DFT results

| crystal | space group | system | method | remark | result | observed |
|---|---|---|---|---|---|---|
| rhombohedral BaTiO₃ | - | - | vdW-DF-cx | - | V/N 12.9 Å3/atom | volume 12.84 Å³/atom (diffraction) |
| tetragonal La₂VAsO₈ | I4̄m2 | - | DFT-PBEsol | doubtful | hole eff. mass (directional harmonic avg.) 1.631 m₀ | - |
| diamond (C) | - | +1.2% biaxial strain parallel to (110) | DFT-HSE06 | - | computed smallest valence-to-conduction band gap at the same k-point 6.658 eV | unstrained C (diamond, Fd-3m): smallest direct gap 7.4 eV (single crystal, 300 K, type IIa, optical) |
| cubic AgMgRhH₆ | F4̄3m | - | AM05 | - | ΔHf -0.12 eV atom⁻¹ | - |
| tetragonal Zr₄AgZn₃ | P4/mmm | - | DFT-r2SCAN | - | ΔHf -0.24 eV atom⁻¹ | - |
| HfTiMoPt | P4mm | - | DFT-r2SCAN | - | ΔHf -0.65 eV atom⁻¹ | - |
| rhombohedral SrZrN₂ | R3̄m | +3.6% equibiaxial strain in (0001), other strain components zero | DFT-HSE06 | - | computed E_gap 1.30 eV | - |
| tetragonal CsLiZnTe₂ | I4̄m2 | - | DFT-HSE06 | - | computed smallest valence-to-conduction band gap at the same k-point 2.401 eV; hole eff. mass (directional harmonic avg.) 0.488 m₀ | - |
| cubic SrAg₅ | F4̄3m | under an applied pressure of 1 GPa | DFT-r2SCAN | without LO-TO splitting | highest optical phonon frequency at Γ 220 cm⁻¹ | - |
| tetragonal Ag₂CdGeSe₄ | I4̄2m | with the lattice vectors of Ag₂CdSnSe₄ | HISS | - | computed smallest valence-to-conduction band gap at the same k-point 1.134 eV | - |
| cubic LiNi₇ | Fm3̄m | - | DFT-PBEsol | - | net magnetic moment μ 0.47 μ_B/atom | - |
| tetragonal K₂InH₅ | P4/mmm | - | BLYP | - | hole eff. mass (directional harmonic avg.) 0.778 m₀ | - |
| tetragonal PdNiGe | P4/nmm | +1.5% biaxial strain parallel to (110) | PET-OMAD-S (machine-learned potential) | without LO-TO splitting | highest optical phonon frequency at Γ 296 cm⁻¹ | - |
| orthorhombic Ni₆FeSb | Cmmm | - | DFT-HSE06 | doubtful | ΔHf -0.22 eV atom⁻¹ | - |
| cubic Li₃In | Fm3̄m | under an applied pressure of 3 GPa | DFT (LDA) | without LO-TO splitting | highest optical phonon frequency at Γ 410 cm⁻¹ | - |
| hexagonal YMnPb | P6₃/mmc | - | DFT-HSE06 | - | ΔHf -0.36 eV atom⁻¹ | - |